First-principles data

With MACE-MPA-0 (machine-learned potential), we obtain for the M'-type YTaO4(010) surface (16.3 Å film) a surface energy of 0.6 J/m2.
With PBEsol, we obtain for the ordered W0.6Mo0.4(110) surface (C2/m, monoclinic) (8.4 Å film) a mean distance to the nearest neighbour of 2.588 Å, a distance between the film's outermost nuclei of 7.215 Å and a shortest distance between two atoms of 2.515 Å.
With PBE, we obtain for the (100) surface of orthorhombic MnP (Pnma) (7.8 Å film) a density of states within about 0.2 eV of the Fermi level of 0.690 states/eV per atom, a spin polarisation near the Fermi level of -12.83 % and a largest spin moment on one atom of 2.405 μB.
With vdW-DF-C09, we obtain for Si5C3 (Cm, monoclinic) a density of states within about 0.2 eV of the Fermi level of 0.119 states/eV per atom.
With PBEsol, we obtain for the GaVGe2(11-20) surface (P3m1, trigonal) (4.1 Å film) a work function of 4.5 eV.
With LDA, we obtain for a 2D sheet of ordered BiSbSe0.5S0.5Te2 an electron affinity of 4.8 eV.
With PBEsol, we obtain for LiNbO3-type MgSiO3 a volume of 8 Å³/atom. Measurements on MgSiO3 (Pbca) find a volume of 10.43 Å³/atom (diffraction).
With HSE06, we obtain for the CuPt-ordered In0.5Ga0.5Sb(11-20) surface (8.9 Å film) an ionization energy of 4.9 eV.
Calculations on As incorporated on the Se sublattice in ordered ZnTe0.5Se0.5 (P-4m2, tetragonal) (1 in 8) with LDA (remark: doubtful: it includes the strain energy of another functional's geometry) yield a substitution energy of 1.6 eV.
Calculations on BiRuO3 (R3c, rhombohedral) with r²SCAN yield a formation energy of -1.1 eV/atom.
With revPBE+D3(BJ), we obtain for a neutral Si interstitial in Sr2Cu2SiGe (Pmm2) (24-atom cell, from the pure elements) (remark: doubtful: it includes the strain energy of another functional's geometry) a formation energy of 0.5 eV.
Calculations on In incorporated on the Si sublattice in LuRu2Si2 (I4/mmm, tetragonal) (1 in 10) with PET-OMat-S (machine-learned potential) yield a substitution energy of 2.7 eV.
With LDA, we obtain for the TiTaC2(10-10) surface (R-3m, rhombohedral) (4.5 Å film) (remark: doubtful: it includes the strain energy of another functional's geometry) a surface energy of 4.8 J/m2.
Calculations on V3Cr3Si2 (R32, rhombohedral) with PBEsol yield a density of states within about 0.4 eV of the Fermi level of 0.593 states/eV per atom and an energy of mixing from V3Si and Cr3Si in the Pm-3n structure of -58.56 meV/atom.
Calculations on LiBiSb7InTe14 (Pm, monoclinic) with MACE-MPA-0+D3(BJ) (machine-learned potential) yield a bulk modulus of 38 GPa.
With PBEsol, we obtain for the Cs2Te(110) surface (Pnma, orthorhombic) (9.7 Å film) an electron affinity of 1.5 eV. In the lab, Cs2Te (Pnma) shows an electron affinity of 0.2 eV (p-type).
Calculations on the InN(10-10) surface (9.3 Å film) with PBE yield a computed band gap of 0.3 eV. Experimentally, bulk InN (P63mc) has a band gap of 0.7 eV (300 K, direct).
Calculations on a neutral Ti interstitial in TiSi3C4 (P3m1, trigonal) (32-atom cell) with PBEsol yield a largest shift of a host atom of 0.825 Å.
Calculations on the ordered Sc0.6Ga0.4N(110) surface (I4/mmm, tetragonal) (4.4 Å film) with PET-OMAD-S (machine-learned potential) yield a surface energy of 1.1 J/m2.
With PBE, we obtain for NbMoPd2Si2 (Pmn21, orthorhombic) a formation energy of -0.5 eV/atom.
With optB88-vdW, we obtain for a neutral Sn monovacancy (4-fold site) in ordered SnGe1.5Si0.5N4 (Cm, monoclinic) (28-atom cell) a net spin moment of the cell of 3.984 μB and a largest spin moment on one atom of 0.574 μB.
Calculations on TaNO (C2/m, monoclinic) with HSE06@PBE yield a computed band gap of 3.5 eV. When it is measured, the optical gap is 2.15 eV (roughly, at an unstated temperature).
With PBE+D3(BJ), we obtain for Hf3ZrSe2S2Te4 (Cm) a density of states within about 0.4 eV of the Fermi level of 0.216 states/eV per atom and an energy of mixing from Hf3ZrSe4Te4 and Hf3ZrS4Te4 in the Cm structure of 1.366 meV/atom.
With PW91, we obtain for the cubic K2PtBr6(111) surface (Fm-3m, cubic) (11.5 Å film) (remark: doubtful: it includes the strain energy of another functional's geometry) a surface energy of 0.0 J/m2.
Calculations on ilmenite-type ZnSnO3 with PBEsol yield a volume of 12 Å³/atom.
Calculations on a 2D sheet of C with HSE06 (remark: doubtful) yield a work function of 4.3 eV.
With PBE, we obtain for Pb incorporated on the Ag sublattice in AgLi5AlSn (R3m, rhombohedral) (1 in 4) a density of states within about 0.4 eV of the Fermi level of 0.311 states/eV per atom.
With rSCAN, we obtain for the CsLiS(11-20) surface (P63/mmc, hexagonal) (8.5 Å film) an ionization energy of 3.8 eV.
With PBEsol, we obtain for the β-ZrSi(010) surface (Cmcm, orthorhombic) (9.9 Å film) a work function of 3.3 eV.
With PBE+D3(BJ), we obtain for Na incorporated on the K sublattice in cubic perovskite KMgF3 (1 in 7) (remark: doubtful: it includes the strain energy of another functional's geometry) a substitution energy of 0.6 eV.
With PBE+D3(BJ), we obtain for the CuPt-ordered Ga0.5Al0.5As(11-20) surface (6.1 Å film) a computed band gap of 0.3 eV.
Calculations on the In2GaAs3(010) surface (Imm2, orthorhombic) (12.6 Å film) with PBEsol yield a computed band gap of 0.5 eV.